Task: estimate the evGW0 result for rhombohedral AgBiP2Se6 (R-3) (structure relaxed with r2SCAN+rVV10).
Answer: theoretical bandgap 2.33 eV
As measured, it has a band gap of 1.6 eV (an indirect gap, at 20 K, by optical transmission, on a thin flake).